Simulation summary

compound & space group & system & functional & remark & result & experimental value \\
\hline
SrLa2S2F4 & I4/mmm & (001) in-plane biaxial strain of -1% & HSE06 & - & length of lattice vector a 4.014 angstrom; lattice constant c 19.97 angstrom; mass density 5.220 g/cm3; mean nearest-neighbor separation 2.607 angstrom; shortest S–neighbor distance in the first coordination shell 2.937 angstrom; longest S bond length in the first coordination shell 3.197 angstrom & - \\
Nb5Ir & Cmmm & - & LDA & - & DOS within ~0.2 eV of EF 0.580 states/eV per atom & - \\
Heusler ZrRu2Sn & - & (001) in-plane biaxial strain of -1% & HSE06 & - & elastic strain energy 4.487 meV per atom; mean in-plane stress σ∥ (positive = tensile) -4.444 GPa & - \\
Sn2ZrF8 & C2/m & (001) in-plane biaxial strain of -1.2% & HSE06 & - & calculated direct band gap 5.007 eV & - \\
Na2HgSiS4 & I-42m & - & MS2 & - & hole effective mass (harmonic mean over directions) 1.397 m_e & - \\
Ce3AlN & Pm-3m & - & r²SCAN & - & DOS within ~0.2 eV of EF 1.092 states/eV per atom; spin polarization near EF 53.57 %; largest atomic spin magnetic moment 0.798 μ_B & - \\
Co3Cu & P4/mmm & - & HSE06 & - & heat of formation -0.05 eV atom⁻¹ & - \\
AlGa2PAs2 & I-4m2 & +2% uniaxial strain along [100] & PBEsol & - & V/N 22.1 Å³ per atom & - \\
Ta3V2W & Cmmm & - & r²SCAN+SOC & - & V/N 16.1 Å³ per atom & - \\
Mg2PN3 & Cmc21 & +1% uniaxial strain along [001] & SOGGA11-X & - & calculated energy gap 7.22 eV & unstrained Mg2PN3 (Cmc21): band gap 5.3 eV (powder, N K-edge X-ray emission and absorption spectroscopy) \\
Ta3W2Co & P4/mmm & - & HSE06 & without LO-TO splitting & highest optical phonon frequency at Γ 235 cm⁻¹ & - \\
LaAg2GeSi & I4mm & ε_biax = +2.4% in the (001) plane, all other strains zero & r²SCAN & - & mean nearest-neighbor separation 2.685 angstrom; shortest Ge–neighbor distance in the first coordination shell 2.417 angstrom; longest Ge bond length in the first coordination shell 2.731 angstrom & - \\
Hf2N2O & C2/m & - & r²SCAN & - & V/N 13.5 Å³ per atom & - \\
In2Al2P3As & R3m & +1% uniaxial strain along [0001] & HSE06 & - & calculated direct band gap 1.673 eV & - \\
Zr6PtZn & Pm-3 & - & MACE-MPA-0 (machine-learned potential) & - & V/N 20.3 Å³ per atom & - \\
NbB4 & Immm & - & MS-PBEl & - & DOS within ~0.2 eV of EF 0.285 states/eV per atom & - \\
VAlB & Cmcm & - & r²SCAN+SOC & - & DOS within ~0.2 eV of EF 0.570 states/eV per atom & - \\
ordered ZrPtSe3.5Te0.5 & P3m1 & under uniaxial strain of +1.5% in the [1-100] direction, other dimensions fixed & TM & - & DOS within ~0.4 eV of EF 0.237 states/eV per atom & - \\
alpha-ZrCr2 & - & - & HSE06 & - & V/N 14.7 Å³ per atom & volume 15.65 Å³/atom (diffraction) \\
CaMnCl6 & C2 & - & LDA & - & magnetization M 0.38 μB/atom & - \\
YPt & Cmcm & - & SevenNet-l3i5 (machine-learned potential) & without LO-TO splitting & highest optical phonon frequency at Γ 147 cm⁻¹ & - \\
In4Ga2P3Sb3 & Pmm2 & - & PET-MAD-S 1.6 (machine-learned potential) & - & heat of formation -0.27 eV atom⁻¹ & - \\
CoGa2Se4 & I-42m & -0.75% biaxial strain in the (001) plane & PBEsol & - & V/N 22.6 Å³ per atom & - \\
C & Fd-3m & -2.4% [111] uniaxial strain & LCBOP (force field) & - & V/N 5.5 Å³ per atom & unstrained C (Fd-3m): volume 5.67 Å³/atom (323 K, diffraction) \\